Calculated properties

[r2SCAN+D3(BJ)] Al2Ge4O11 (space group P-1): computed band gap = 2.89 eV
[DFT-PBEsol] ordered NiGe0.5Si0.5 (space group Pmn2_1), -0.75% uniaxial strain along [001]: computed band gap = 0.00 eV
[HSE06@PBE] LiAgH2 (lithium silver hydride) (space group R-3m): computed band gap = 1.04 eV
[DFT-PBE] 8H-SiC (space group P63mc), +3% biaxial strain in the (0001) plane, other dimensions held: computed band gap = 1.65 eV; vs measured: unstrained SiC (8H, P63mc): band gap = 2.86 eV (indirect, exciton gap)
[SCAN] Hf2W2N5 (hafnium tungsten nitride) (space group C2/m): computed band gap = 0.00 eV
[HSE06@PBE] Al2PAs (space group R3m), +1.5% uniaxial strain along [11-20]: computed band gap = 2.00 eV
[PBE0] tausonite (SrTiO3), +2.4% uniaxial strain along [111]: computed band gap = 3.92 eV; vs measured: unstrained SrTiO3 (Pm-3m): band gap = 3.2 eV (powder, photoelectrochemical photocurrent spectrum)
[r2SCAN+rVV10] W2S3Se (space group Pmm2): computed band gap = 0.96 eV